HSE12s predicts that HfSnSe2Te2 (No. 164) (-3.6% uniaxial strain along [0001]) has a theoretical Eg of 0.00 eV.
vdW-DF3-opt1 gives LaHfNbO6 (P-31c) a V/N of 14.2 Å^3/atom.
WC gives ZnY2 (No. 123) a DOS within ~0.2 eV of EF of 1.240 states/eV per atom.
PET-OMat-S (machine-learned potential) gives Ti4Ru3In (No. 123) a Hill-averaged shear modulus GH of 64.09 GPa, a VRH Young's modulus of 170.3 GPa, a C11 of 250.8 GPa, a C12 of 120.1 GPa, a C13 of 133.2 GPa and a C33 of 215.6 GPa.
PBEsol predicts that SbAsP6 (R3) has a formation enthalpy of 0.08 eV atom⁻¹.
GFN1-xTB (tight binding) predicts that Ag2PbBr4 (C2/m) (+1.5% biaxial strain in the (010) plane) (remark: doubtful: it relaxed to a cell whose proportions differ from the given one's by over 8%) has a V/N of 30.6 Å^3/atom.
PBEsol gives Lu2CrO6 (No. 121) a C13 of 109.5 GPa, a C33 of 222.8 GPa, a C44 of 25.25 GPa, a Poisson's ratio νH in the Hill approximation of 0.370, a longitudinal sound velocity vl (polycrystalline) of 5.213 km/s and an aggregate shear-wave velocity VS of 2.369 km/s.
r2SCAN+SOC gives W3Ge (No. 123) a theoretical Eg of 0.00 eV.
MS1 gives β-silicon nitride (-2.25% uniaxial strain along [11-20]) a V/N of 10.3 Å^3/atom. In experiments on unstrained Si3N4 (P63/m), the volume is 10.39 Å³/atom (200 K, diffraction).
PBEsol predicts that ordered MgSn0.5Si0.5P2 (No. 82) (remark: doubtful) has an effective mass of electrons of 0.60 m0.
PBEsol gives SnSi5 (No. 44) a distance from tin to the furthest atom in its first coordination sphere of 2.590 Å.
r²SCAN gives BeZnPbTe3 (No. 9) (on the lattice of BeZnCdTe3) (remark: without LO-TO splitting) a highest optical phonon frequency at Γ of 487 cm⁻¹.
PBEsol+DMFT predicts that AlB2-type niobium diboride has a long-time d-shell moment in the paramagnet (maximum over sites) of 0.095 μB, a largest unscreened (instantaneous) d-shell local moment of 1.677 μB and a mass enhancement factor of 1.063.
LDA predicts that TiCrSe2 (No. 162) (remark: doubtful: it includes the strain energy of another functional's geometry) has a ΔE_mix vs. P63/mmc TiSe and P63/mmc CrSe of 31.84 meV atom⁻¹.
r²SCAN predicts that α-titanium (No. 194) (-2% uniaxial strain along [0001]) has a DOS within ~0.2 eV of EF of 0.921 states/eV per atom, an average vF of 3.174 10⁵ m/s, a free-carrier plasma energy averaged over all directions of 4.055 eV, a bare in-plane plasma frequency ωp,ab of 4.065 eV, a ħω_p,c of 4.034 eV and a product of resistivity and electron mean free path, averaged over directions of 11.54 10⁻¹⁶ Ω m². Measurements on unstrained Ti (P63/mmc) find a plasma energy of 2.52 eV (Drude fit by eye to infrared optical constants).
HSE06 gives beta-tin (-1.2% uniaxial strain along [100]) a theoretical Eg of 0.00 eV. Measurements on unstrained Sn (I41/amd) find a band gap of 0 eV (a metal, no gap).
r²SCAN predicts that InSnSb (P63mc) (-2.4% uniaxial strain along [0001]) has a softest optical mode frequency at q = 0 (negative if unstable) of 47.63 cm⁻¹.
PBEsol predicts that Bi3O4Br (No. 123) has an ε(0) of 34.1.
r²SCAN predicts that ordered CsAu3Se1.5S0.5 (No. 8) has a V/N of 31.2 Å^3/atom.
Tersoff (force field) gives 4H-Ge (P63/mmc) (+1.2% biaxial strain in the (11-20) plane) a softest optical mode frequency at q = 0 (negative if unstable) of 75.01 cm⁻¹.
PBEsol predicts that Nb4ZnGaC2 (No. 187) has a softest optical mode frequency at q = 0 (negative if unstable) of 73.38 cm⁻¹, a phonon-limited in-plane resistivity ρab at 300 K of 26.82 μΩ·cm, a c-axis electron-phonon resistivity at 300 K of 142.4 μΩ·cm, an electron-phonon coupling parameter of 0.395 and a 300 K electron mean free path of 6.097 nm.
LDA predicts that PtCu2Al4 (No. 65) has a V/N of 14.1 Å^3/atom.
rigid-ion Morse (force field) gives Sr4Ti3O10 (I4/mmm) (+1% biaxial strain in the (001) plane) an E_strain of 1.746 meV atom⁻¹ and an average in-plane stress (tensile positive) of 2.136 GPa.
mBEEF predicts that BaAuO2 (No. 12) has a DOS within ~0.4 eV of EF of 1.152 states/eV per atom.